Computed values

formula, symmetry, system, measured, theory, remark, result
Cs6Gd4O9, P-3, -, -, "a learned potential, harmonic, on a structure that the potential relaxed and DFT didn't", -, "MLIP-predicted lowest ω_opt(Γ) (< 0 if imaginary) 3 cm^-1; highest zone-centre mode wavenumber from an ML force field neglecting LO/TO splitting 489 cm^-1; lowest phonon frequency at cell-doubling wavevectors from a machine-learning potential (negative if imaginary) -10 cm^-1; largest imaginary phonon frequency from a machine-learning potential (given as negative, 0 if none) -10 cm^-1; upper limit of the phonon spectrum predicted by an ML potential 492 cm^-1"
"HfO2: monoclinic HfO2 with 1 Ti added, and 1 Hf and 1 O removed, structure 1e9887", -, -, -, r2SCAN, -, E − E_start -0.67 eV
La₄In, I4/m, -, -, r2SCAN+rVV10, -, ΔHf -0.30 eV atom⁻¹
(100) Pd₂B surface, I4/mcm, -, -, PBE, perhaps lowered by a distortion, surface energy 1.14 J m⁻²
SrCa₂Pd, Cmcm, -, -, r2SCAN, -, volume 34.0 A^3/atom
Ir3PtB, P-3m1, (10-12) surface, -, r2SCAN, -, surface energy 1.99 J m⁻²
CaNi₄In, F-43m, -, -, r2SCAN, -, maximum on-site magnetic moment 0.20 μ_B; volume magnetization μ0M 0.09 T; absolute spin polarisation at the Fermi level 17 %; energy change from FM to the most stable non-FM ordering 1 meV per magnetic atom
(100) Rb₂B₉C₂N₇ surface, Amm2, against: water, -, "G0W0 from r2SCAN, with the vacuum from r2SCAN", -, IP (G0W0) 1.90 eV; EA (G0W0) -0.82 eV
CsErZnSe₃, Cmcm, -, "density 5.66 g/cm³ (orthorhombic, 153 K, X-ray density from lattice parameters)", r2SCAN+rVV10, -, density 5.73 g cm⁻³; E_compound − E_competing phases -33 meV per atom
BaLu5Ir6, P4/mmm, -, -, "a learned potential, on a structure that the potential relaxed and DFT didn't", -, "mean atomic volume of the structure optimised with a machine-learned potential and not with DFT 19.39 A^3/atom; MLFF formation energy E_form of the MLFF-optimised structure without DFT re-optimisation -0.736 eV atom⁻¹; energy relative to competing phases from a machine-learning potential, on a geometry optimized with the potential but not with DFT 115 meV per atom"
Sr₂C₃, C2/m, -, -, "the learned potential PET-MAD, at its own relaxed structure and not DFT's", -, "MLIP-relaxed volume 19.58 A^3/atom; E_f (MLIP energies, MLIP-relaxed geometries) -0.161 eV atom⁻¹; ΔE_MLIP vs. competing phases (all phases MLIP-relaxed) -29 meV per atom"
(101) ScCoSn surface, Pnma, -, -, RPBE, -, ΔE_ads of undissociated N₂ at the RPBE level -0.85 eV
CeSF, P4/nmm, -, -, r2SCAN, -, ΔHf -3.36 eV atom⁻¹
(110) LuPd₂Sn surface, Fm-3m, -, -, r2SCAN, -, workfunction 3.82 eV
(110) half-Heusler ZrNiSn surface, -, spin-paired calculation, -, r2SCAN+rVV10, -, surface energy 2.26 J m⁻²
(010) NiSb₂ surface, Pnnm, spin-paired calculation, -, r2SCAN, -, workfunction 4.63 eV
Mg-doped (10^16 cm⁻³) cubic GaN alloyed with 30% cubic AlN and grown at 750 °C with an anion share of 0.7, -, -, -, VASP (PBEsol with hybrid band edges), -, acceptor level EA 0.222 eV
TiV₂Ru₅Ge₂, P4/mbm, -, -, r2SCAN, -, maximum on-site magnetic moment 1.73 μ_B; volume magnetization μ0M 0.19 T; absolute spin polarisation at the Fermi level 41 %; energy change from FM to the most stable non-FM ordering 7 meV per magnetic atom
"WS2, doped with 10^19.6 cm⁻³ Nb, grown at 1000 °C with anion share 0", -, -, -, our DFT code (r2SCAN), "in holes, at the solubility limit", doping limit in cm⁻³ (log10) 20.27
LaSmThAl₆, P6mm, -, -, PBEsol, -, volume 22.4 A^3/atom
"GaSb–GaAs alloy (45% GaAs) doped with Zn to 10^17.8 cm⁻³, grown at 700 °C, anion share 0.7 and a hydrogen partial pressure of 10^−1 bar, with a post-growth anneal at 450 °C", -, -, -, VASP (PBEsol with hybrid band edges), -, log10 of the hole concentration in cm⁻³ 17.75; log10 of the compensating charge concentration in cm⁻³ 14.96; supersaturation of the dopant -1.01 eV
Li₃CaMnN₃, R-3, -, -, r2SCAN, -, volume 10.8 A^3/atom
L10 VPt, -, -, -, PBE, -, density 14.31 g cm⁻³; E_compound − E_competing phases -55 meV per atom; cohesive energy of the solid 6.02 eV atom⁻¹; D(EF) 0.66 per eV per atom
K2Pd3Sb, R-3m, (0001) surface, -, r2SCAN, -, surface energy 0.71 J m⁻²
Pd₆InPo₂, I4mm, -, -, r2SCAN, -, volume 19.7 A^3/atom
(301) RhPtGe surface, Pnma, -, -, r2SCAN, -, surface energy 1.67 J m⁻²
40 nm grain size Cu–0.3% Sb with Σ5(310) CSL boundaries, -, -, -, our DFT code (PBE) with saddles, -, solvent diffusion activation energy in the segregant-covered boundary 0.933 eV; solute concentration in the grain interior 0.013 at%; segregation energy E_seg -0.923 eV; log10 lifetime (h) 2.09
"BN: monolayer hexagonal BN with 1 Al and 4 C added, and 1 B removed, structure 0e6c6d", -, -, -, our DFT code (PBEsol), -, E − E_start 1.09 eV
1T-ZrS₂, -, -, band gap 1.82 eV, r2SCAN+rVV10, -, theoretical band-gap energy 1.16 eV
Na3SbS4, Cmc21, -, -, r2SCAN, -, magnetic moment 0.00 μB per atom
(110) B2 HfPt surface, Pm-3m, -, -, PBE, -, workfunction 3.87 eV
wurtzite CuI, P6₃mc, -, volume 28.51 Å³/atom (diffraction), r2SCAN+rVV10, -, volume 26.7 A^3/atom